Task: estimate the PBEsol result for the (0 1 0) face of BeZn2S2Se (Imm2, orthorhombic) (thickness t = 16.7 Å).
Answer: valence band maximum below the vacuum level 5.83 eV

Q: What does PBEsol give for a (100) surface slab of PaSb2 (thickness ≈ 9 Å, Pb substituted for the outermost Sb)?
A: The work function is 3.89 eV.

Q: What does LDA give for a neutral phosphorus antisite on the gallium site (site 1 of 2) in In2GaAlP4 (Cm, monoclinic) (pure-element reservoirs, 32-atom supercell) (remark: doubtful: it includes the strain energy of another functional's geometry)?
A: The E_f is 2.36 eV.

Q: What does HSE06@PBE give for the (0 0 1) face of diamond cubic Si (Fd-3m, cubic) (H-terminated 6.8 Å slab)?
A: The calculated band gap is 2.39 eV.
Experiment gives bulk Si (cubic, Fd-3m) a band gap of 1.12 eV (298 K).

Q: What does PET-OMat-S (machine-learned potential) give for ZnSnAsP (Cc, monoclinic)?
A: The G_H is 33.35 GPa, the Young's modulus E in the Hill approximation is 83.87 GPa, the Hill-averaged Poisson ratio is 0.258, the polycrystalline P-wave velocity is 4.578 km/s, the transverse wave speed c_T in a polycrystalline solid is 2.616 km/s and the elastic Debye temperature θ_D is 297.2 K.

Task: estimate the LDA result for the (11-20) face of Zn3S2Se (R3m, rhombohedral) (thickness t = 3.9 Å) (remark: doubtful: it includes the strain energy of another functional's geometry).
Answer: surface energy σ 0.58 J/m²

Task: estimate the PBE result for the (11-20) face of Ge4Si3C (P3m1, trigonal) (thickness t = 3.8 Å).
Answer: mean nearest-neighbour distance 2.182 Å, slab thickness between the outermost nuclei 2.603 Å and minimum interatomic distance 1.903 Å

Task: estimate the PBE result for the (0 0 1) face of monoclinic ZrO2 (P21/c, monoclinic) (thickness t = 10.4 Å) (remark: doubtful: it includes the strain energy of another functional's geometry).
Answer: surface energy σ 1.21 J/m²
In experiments on ZrO2 (monoclinic, P21/c), the mean surface energy is 3.4 J/m² (surface enthalpy, anhydrous surface, averaged over facets, calorimetry on nanoparticles).

Q: What does r²SCAN give for an indium-for-tin substitution in HfSnO4 (Pmn21, orthorhombic) (1 of 4 replaced) (remark: doubtful: it includes the strain energy of another functional's geometry)?
A: The substitution energy is 2.53 eV.

Q: What does BLYP give for the neutral yttrium vacancy in C15 YAl2 (supercell of 24 atoms)?
A: The D(E) averaged from about 0.4 eV below to about 0.4 eV above E_F is 0.467 states/eV per atom.

Q: What does PBEsol give for GaAl3P4 (Cc)?
A: The formation energy is -0.53 eV atom⁻¹.

Task: estimate the rev-vdW-DF2 result for a two-dimensional crystal of rhombohedral GeSe (1L).
Answer: cleavage energy 0.50 J/m²

Task: estimate the PBE result for B substituting for Si in zinc-blende SiGe (F-43m) (1 in 16).
Answer: lattice parameter a 5.546 Å, mean dopant-site bond length (CN = 4) 2.143 Å and change in average atomic volume -2.715 %

Task: estimate the PBE result for Nb3Mo3N4 (P4mm, tetragonal).
Answer: D(E) averaged from about 0.4 eV below to about 0.4 eV above E_F 0.388 states/eV per atom

Task: estimate the r²SCAN result for a copper-for-zinc substitution (site 2 of 2) in MgZnO2 (P3m1, trigonal) (1 of 8 replaced).
Answer: substitution energy 2.69 eV

Q: What does HSE03 give for a sheet of SnSi3H (with Cl for the outermost H)?
A: The calculated direct band gap is 1.232 eV.

Task: estimate the PBEsol result for a (11-20) film of Si3C (about 8 Å thick).
Answer: D(E) averaged from about 0.2 eV below to about 0.2 eV above E_F 0.292 states/eV per atom

Task: estimate the HSE06 result for the (11-20) face of TlGaPAs (R3m, rhombohedral) (thickness t = 4.1 Å).
Answer: calculated band gap 1.88 eV

Task: estimate the LAK result for a neutral Mo-on-Ti antisite (site 2 of 2) in Ti2Mo2C3 (R3m) (28-atom cell, from the pure elements) (remark: doubtful: it includes the strain energy of another functional's geometry).
Answer: E_f 0.86 eV

Q: What does r2SCAN+D4 give for the neutral bromine vacancy in CdSbS2Br (C2/m, monoclinic) (pure-element reservoirs, 30-atom supercell)?
A: The E_f is 3.14 eV.

Task: estimate the PBEsol result for the (001) surface of YNbO4 (P2/c) (7.9 Å film).
Answer: calculated band gap 3.56 eV
When bulk YNbO4 (C2/c) is measured, the band gap is 4.1 eV (powder, absorption edge and luminescence excitation).

Task: estimate the PBE result for the (10-10) surface of HfZr2N3 (P-3m1) (11.1 Å film).
Answer: work function 3.79 eV

Task: estimate the r²SCAN result for B substituting for C (site 3 of 3) in Ti8C5 (R-3m) (1 in 10).
Answer: substitution energy 1.37 eV

Q: What does GW (G0W0 from PBE) give for Ca2ZrTiO6 (Fm-3m)?
A: The calculated band gap is 4.07 eV.

Task: estimate the r²SCAN result for PbSnS2 (Amm2, orthorhombic).
Answer: V/N 25.5 Å3/atom

Q: What does PBE+D2 give for CdP2SnS6 (R-3) (remark: doubtful: it includes the strain energy of another functional's geometry)?
A: The formation energy is -0.41 eV atom⁻¹.

Task: estimate the PBE result for a sheet of H2Al2SO3 (remark: doubtful: the cell and its end members may not have kept one structure).
Answer: enthalpy of mixing from the two-dimensional end members HAlO2 and HAlS2 of the same structure type 24.92 meV per atom

Task: estimate the PBE+D3(BJ) result for Bi4S4ICl3 (Pm).
Answer: formation energy -0.75 eV atom⁻¹

Q: What does r²SCAN give for Ta2HfNbCo6Ga2 (P3m1, trigonal)?
A: The D(E) averaged from about 0.4 eV below to about 0.4 eV above E_F is 1.139 states/eV per atom.

Task: estimate the r²SCAN result for the (10-10) face of NbC (P63/mmc, hexagonal) (thickness t = 5.4 Å).
Answer: surface energy σ 2.50 J/m²
As measured, NbC (Fm-3m) has a mean surface energy of 2.35 J/m².

Q: What does HSEsol give for CaMgCo4O8 (Amm2, orthorhombic)?
A: The calculated band gap is 2.87 eV.

Task: estimate the LDA result for a (11-20) surface slab of InGaNAs (thickness ≈ 7 Å, indices referred to the ordered cell).
Answer: valence band maximum below the vacuum level 4.76 eV